Simulation summary

## potassium bismuth zirconium oxide (KBiZr2O6) (#25), [010] axis strained uniaxially by +1.2%
MACE-MPA-0 (machine-learned potential) results
volume per atom: 15 Å^3/atom

## Sn2GeSiO8 (#10)
MACE-MPA-0 (machine-learned potential) results
formation enthalpy: -2.0 eV/atom

## VSSe, freestanding sheet
r²SCAN results
E_vac − E_VBM: 6.1 eV

## tungsten disulfide (WS2), freestanding sheet, biaxially strained in plane by -0.8%
WC results
remark: without LO-TO splitting
maximum zone-center phonon frequency (no LO-TO splitting): 439 cm-1

## Fe3Co2Mn (P-3m1), +2% biaxial strain in the (10-10) plane, other dimensions held
MEAM (force field) results
ΔE vs. the undeformed cell: 12.73 meV per atom
average in-plane normal stress (+ tensile, − compressive): 8.258 GPa

## MgGe2ZrO5 (#156)
LDA results
electron effective mass m*: 0.70 m_0

## Cd2PI (#156)
GGA-PBEsol results
lowest q = 0 optical phonon frequency ν_opt (minus sign if imaginary): 29.83 cm-1

## indium gallium aluminum phosphide (InGa3AlP5) (#160), (0001) biaxial strain, ε = +2.25%
PET-OMat-S (machine-learned potential) results
ΔE vs. the undeformed cell: 10.66 meV per atom
average in-plane normal stress (+ tensile, − compressive): 3.335 GPa

## Au-Pd-Sn compound Au5Pd3Sn8 (#164)
r²SCAN results
unit-cell edge length a: 4.219 angstrom
lattice parameter c: 22.57 angstrom
crystal density: 10.76 g cm⁻³
mean nearest-neighbor separation: 2.782 angstrom
minimum distance from Au to its nearest neighbors: 2.788 angstrom
largest Au–ligand distance in the first coordination shell: 2.902 angstrom

## lanthanum scandium tantalum oxide (LaScTa2O8) (#8), [100] axis strained uniaxially by -2%
GGA-PBEsol results
volume per atom: 13 Å^3/atom

## barium strontium zirconium oxide (BaSrZr2O6) (#123)
GGA-PBEsol results
crystal density: 5.815 g cm⁻³
mean nearest-neighbor separation: 2.243 angstrom
unit-cell edge length a: 4.158 angstrom
lattice parameter c: 8.315 angstrom
⟨dNN⟩ (Zr site, 6-fold coordination): 2.079 angstrom

## wurtzite boron nitride, (0001) biaxial strain, ε = -2.4%
PET-OMAD-S (machine-learned potential) results
remark: without LO-TO splitting
maximum zone-center phonon frequency (no LO-TO splitting): 1155 cm-1
measured: unstrained BN (hexagonal, AA' stacking, P63/mmc): highest zone-centre phonon = 1366 cm⁻¹ (Raman spectroscopy)

## gallium aluminum phosphide (Ga2AlP3) (#156)
GGA-PBEsol results
volume per atom: 21 Å^3/atom

## zirconium carbide (ZrC) (#186), relaxed from P63mc polymorph 1
GGA-PBE results
remark: doubtful: it includes the strain energy of another functional's geometry
formation enthalpy: -0.4 eV/atom
measured: ZrC (Fm-3m): formation enthalpy = -207.1 kJ/mol, or -1.073 eV/atom (298 K)

## LuYAl2O6 (R32), at 6 GPa
MS2 results
computed band-gap energy: 5.7 eV

## scandium indium gallium oxide (Sc2InGaO6) (#146)
r²SCAN results
computed minimum direct energy gap: 4.093 eV